Calculated properties

Calculations on In2Ga3P2As3 (space group Imm2) (under uniaxial strain of -3% in the [001] direction) with LDA yield a calculated band gap of 0.2 eV.
With LDA, we obtain for LuBa2Cu3O6 (space group P4/mmm) (+2.4% uniaxial strain along [001]) (remark: doubtful) a DOS near EF (about ±0.4 eV) of 0.227 states/eV per atom.
With GGA-PBEsol, we obtain for KLaZr2O6 (space group I-42m) (+1.5% biaxial strain in the (100) plane) a V/N of 14 Å^3/atom.
When Rh (Fm-3m) is measured, the volume is 13.75 Å³/atom (diffraction). Calculations on hexagonal close-packed rhodium with GFN1-xTB (tight binding) yield a V/N of 14 Å^3/atom.
With rev-vdW-DF2, we obtain for TaNbW2Se8 (space group Pmm2) ((010) biaxial strain, ε = -1.6%) a longest Ta–neighbour distance in the first coordination sphere of 2.581 Å and an out-of-plane strain normal to (010) of 0.650 %.
In experiments on Mg2GeO4 (spinel, Fd-3m), the optical gap is 5.1 eV (film, spectroscopic ellipsometry). With AM05, we obtain for magnesium orthogermanate (space group Fd-3m) a calculated band gap of 3.2 eV.
Calculations on Ba2NbZrO6 (space group P4/mmm) with SevenNet-0 (machine-learned potential) yield a C44 of 64.66 GPa.
With LDA, we obtain for SnGeS4 (space group I-4) (remark: doubtful: it relaxed to a cell whose proportions differ from the given one's by over 8%) a V/N of 24 Å^3/atom.
With LAK, we obtain for TiCrMoN3 (space group P3m1) (at a pressure of 6 GPa) a calculated band gap of 0.0 eV.
With GGA-PBEsol, we obtain for Ni5Au2 (space group C2/m) (remark: doubtful: it includes the strain energy of another functional's geometry) a ΔEf of 0.1 eV per atom.
Calculations on ordered Si0.5Ge0.5 (space group Ama2) with Tersoff (force field) yield a frequency of the lowest Γ-point optical mode (negative values denote imaginary frequencies) of 125.8 cm-1.
Experiment gives unstrained SiC (6-layer polytype, P63mc) a volume of 10.36 Å³/atom (diffraction). With GFN1-xTB (tight binding), we obtain for moissanite-6H (silicon carbide) ((11-20) biaxial strain, ε = +1.2%) a V/N of 11 Å^3/atom.
Calculations on a sheet of SnAs2Se2Te2 with LDA (remark: doubtful) yield a conduction band minimum below the vacuum level of 4.7 eV.
Calculations on rammelsbergite (nickel diarsenide) (under uniaxial strain of +1.2% in the [010] direction) with LDA yield a DOS near EF (about ±0.2 eV) of 0.411 states/eV per atom.
Calculations on Ni2AuSn (space group Cmcm) ((001) biaxial strain, ε = -1.2%) with GGA-PBEsol yield a longest Ni–neighbour distance in the first coordination sphere of 2.829 Å and an out-of-plane strain normal to (001) of 1.244 %.
Calculations on Ta2CN (space group P4/nmm) (+1% biaxial strain in the (100) plane) with WC yield a V/N of 11 Å^3/atom.
Experiment gives SnO2 (P42/mnm) a highest zone-centre phonon of 777 cm⁻¹ (rutile, single crystal, B2g mode). With GGA-PBEsol, we obtain for rutile SnO2 (space group P42/mnm) (remark: without LO-TO splitting) a top zone-centre optical mode of 688 cm-1.
Calculations on silver arsenate (space group P-43n) with GGA-PBEsol (remark: without LO-TO splitting) yield a top zone-centre optical mode of 731 cm-1.
With PBE0@PBE, we obtain for ordered Sr0.5Ca0.5O (space group P-6m2) a calculated direct gap Eg,dir of 5.723 eV.
When unstrained AlN (P63mc) is measured, the volume is 10.43 Å³/atom (diffraction). Calculations on aluminum nitride ((11-20) biaxial strain, ε = -3%) with SevenNet-l3i5+D3(BJ) (machine-learned potential) yield a V/N of 10 Å^3/atom.
With r²SCAN, we obtain for TaW2Si6 (space group C2/m) a ΔEf of -0.3 eV per atom.
With GGA-PBE, we obtain for ordered Sn0.5Ge0.5O2 (space group P21/c) ((100) biaxial strain, ε = +0.75%) a unit-cell parameter a of 5.527 Å, a b of 4.728 Å, a length of lattice vector c of 5.598 Å, a density ρ of 6.289 g/cc, a ⟨dNN⟩ of 1.938 Å and a smallest first-neighbour distance of germanium of 1.884 Å.
With PET-OMat-S (machine-learned potential), we obtain for ordered Cd0.75Zn0.25S (space group P3m1) a ΔEf of -0.7 eV per atom.
Calculations on Al3AsSb2 (space group Imm2) with PBE0@PBE yield a calculated direct gap Eg,dir of 2.368 eV.